DFT results

At the GFN1-xTB (tight binding) level, HfGeSi4N8 (space group P1) shows a bulk modulus of 174 GPa.

According to PBEsol, In2Ga4PSb5 (space group Pm) has a density of states within about 0.4 eV of the Fermi level of 0.081 states/eV per atom.

According to rigid-ion Morse (force field), the (100) surface of Sr2TiSnO6 (space group P4/mbm) (5.7 Å film) has a surface energy of 1.4 J/m².

According to HSE06@PBE, Cd2Zn3S4Se (space group Cm) has a computed widest gap near the Fermi level of 2.159 eV and a computed gap between filled and empty levels of 2.159 eV.

According to LDA, the point defect Bi_Pb in In4Sn3Pb (space group I-42m) (sublattice concentration 1/4) has a density of states within about 0.4 eV of the Fermi level of 0.522 states/eV per atom.

At the PET-OMat-S (machine-learned potential) level, the neutral point defect V_Cu in Mg2AuCu3 (space group R-3m) (biaxially strained by -0.75% in the (0001) plane ({111} in cubic notation), cell of 24 atoms, elemental reference states) shows a formation energy of 0.7 eV.

At the AM05 level, the (100) θ-Al2Cu surface (space group I4/mcm) (film 8.9 angstroms in thickness) (remark: doubtful: it includes the strain energy of another functional's geometry) shows a surface energy of 1.8 J/m².

According to PBEsol, CuAl3 (space group C2/m) has a shortest distance between two atoms of 2.646 Å.

At the rigid-ion Morse (force field) level, the (11-20) ilmenite magnesium metastannate surface (film 5.3 angstroms in thickness) shows a surface energy of 1.8 J/m².

According to PBEsol, the (001) surface of Nb5Sb4 (space group I4/m) (7.1 Å film) has a density of states within about 0.2 eV of the Fermi level of 0.875 states/eV per atom.

At the PET-OMAD-S (machine-learned potential) level, B11 TiAg (space group P4/nmm) shows a volume of 17 Å³ per atom. Experimentally, TiAg (P4/mmm) has a volume of 17.17 Å³/atom (diffraction).

At the r²SCAN level, the (11-20) surface of YGa2 (space group P6/mmm) (6.3 Å film) shows a work function of 4.3 eV.

At the PBEsol level, the (010) TiTaO4 surface (space group Cmmm) (film 13.5 angstroms in thickness) shows a density of states within about 0.2 eV of the Fermi level of 0.429 states/eV per atom, a spin polarisation near the Fermi level of 59.80 % and a largest spin moment on one atom of 0.544 μB.

At the WC level, the (001) face of potassium (K) (space group Im-3m) (film 13.0 angstroms in thickness) shows a work function of 2.1 eV. Experimentally, K (Im-3m) has a work function of 2.2 eV (value at 0 K).

At the PET-OMAD-S (machine-learned potential) level, the (110) CsKS surface (space group F-43m) (film 13.7 angstroms in thickness) shows a surface energy of 0.2 J/m².

At the PBE+D3(BJ) level, a 2D form of 3R-molybdenum disulfide (4 layers thick) (remark: doubtful) shows an ionization energy of 5.1 eV. In the lab, MoS2 (2H monolayer, P63/mmc) shows an ionisation energy of 6.02 eV (monolayer, UPS).

According to PBEsol, wurtzite mercury sulfide has a volume of 25 Å³ per atom. In experiments on HgS (F-43m), the volume is 25.05 Å³/atom (diffraction).

According to PBE, the neutral point defect F_i in Ta2F (space group Fmmm) (36-atom supercell, Ta-rich conditions) (remark: doubtful: it includes the strain energy of another functional's geometry) has a formation energy of -0.6 eV.

At the PET-OMat-S (machine-learned potential) level, the (110) face of manganese aluminum (MnAl) (space group P4/mmm) (film 7.7 angstroms in thickness) shows a surface energy of 1.8 J/m².

According to PBE, the (11-20) TiHfCN surface (space group R3m) (film 4.7 angstroms in thickness) has a density of states within about 0.2 eV of the Fermi level of 0.347 states/eV per atom.

According to LDA, a neutral In-on-As antisite (site 4 of 5) in In6PAs5 (space group Cm) (36-atom cell, from the pure elements) (remark: doubtful: it includes the strain energy of another functional's geometry) has a formation energy of 1.9 eV.

According to rev-vdW-DF2, a 2D form of CuAlPBr (space group R3m) (1L) has a density of states within about 0.2 eV of the Fermi level of 0.506 states/eV per atom.

According to PBEsol, the point defect Zn_Ni in CaNi2Si (space group P6_3/mmc) (sublattice concentration 1/16) has a lattice constant a of 3.965 Å, a lattice constant c of 9.749 Å, a mean distance from the doped site to its 6 nearest neighbours of 2.452 Å and a change in volume per atom of 0.944 %.

According to PBE+D3(BJ), YCl3 (space group C2/m) has a volume of 30 Å³ per atom. In experiments on YCl3 (C2/m), the volume is 31.05 Å³/atom (diffraction).